Cs2OTe2 (space group Cc, monoclinic)
functional: r²SCAN+rVV10
mean atomic volume: 40.8 Å³/atom

Ra4PdPt4Cd (space group C2/m, monoclinic)
functional: GGA-PBEsol
mean atomic volume: 26.6 Å³/atom

Cu5TaO6 (space group P-1, triclinic)
functional: r²SCAN+U
mean atomic volume: 12.0 Å³/atom

PbCN2 (lead cyanamide) (space group R-3m, rhombohedral)
functional: optB86b-vdW
mean atomic volume: 17.3 Å³/atom
expt.: PbCN2 (Pna21): volume = 15.75 Å³/atom (diffraction)

Ba5Pd4Cu4 (space group Immm, orthorhombic)
functional: r²SCAN+rVV10
mean atomic volume: 26.0 Å³/atom

CsY2BiO6 (space group R-3, rhombohedral)
functional: r²SCAN
mean atomic volume: 21.4 Å³/atom

SnAs2 (space group Pnma, orthorhombic)
functional: r²SCAN
mean atomic volume: 26.9 Å³/atom

Sc2ZnC2 (space group I4/mmm, tetragonal)
functional: HSE
mean atomic volume: 13.9 Å³/atom

DyCuO3 (space group Pnma, orthorhombic)
functional: r²SCAN+U
mean atomic volume: 10.7 Å³/atom

Zr6CuCd2 (space group P-62m)
functional: GGA-PBEsol
mean atomic volume: 20.7 Å³/atom

Tb4CoFeAlCrO12 (space group P-1)
functional: r²SCAN+rVV10
mean atomic volume: 10.6 Å³/atom

Co2MnAl (space group Fm-3m)
functional: r²SCAN
mean atomic volume: 11.3 Å³/atom

rhombohedral potassium niobium oxide (space group R3m, rhombohedral)
functional: r²SCAN+rVV10
mean atomic volume: 12.9 Å³/atom
expt.: KNbO3 (P4mm): volume = 12.98 Å³/atom (diffraction)

BaPr3Cu4 (space group Pmmm, orthorhombic)
functional: r²SCAN+rVV10
mean atomic volume: 26.5 Å³/atom

NASICON-type calcium zirconium phosphate
functional: r²SCAN
mean atomic volume: 14.7 Å³/atom

CsSc2SbO6 (space group R-3, rhombohedral)
functional: r²SCAN
mean atomic volume: 18.5 Å³/atom

TlInF6 (space group P1, triclinic)
functional: r²SCAN
mean atomic volume: 13.4 Å³/atom

VO2 (vanadium dioxide) (space group P2_1/c, monoclinic)
functional: r²SCAN
mean atomic volume: 11.0 Å³/atom
expt.: volume = 9.84 Å³/atom (diffraction)

VCrB8 (space group P2/m, monoclinic)
functional: r²SCAN+rVV10
mean atomic volume: 7.5 Å³/atom

MgCd3Si4P8 (space group P1, triclinic)
functional: HSEsol
mean atomic volume: 20.8 Å³/atom

CsAgCdTeSe (space group Pnma, orthorhombic)
functional: HSE06+D3
mean atomic volume: 28.9 Å³/atom

Tl2Pd2O5 (space group P42/mmc)
functional: r²SCAN
mean atomic volume: 14.2 Å³/atom

ErInO3 (space group R3c, rhombohedral)
functional: r²SCAN
mean atomic volume: 13.3 Å³/atom

Li4RhN2 (space group P6_3/mmc, hexagonal)
functional: r²SCAN
mean atomic volume: 10.0 Å³/atom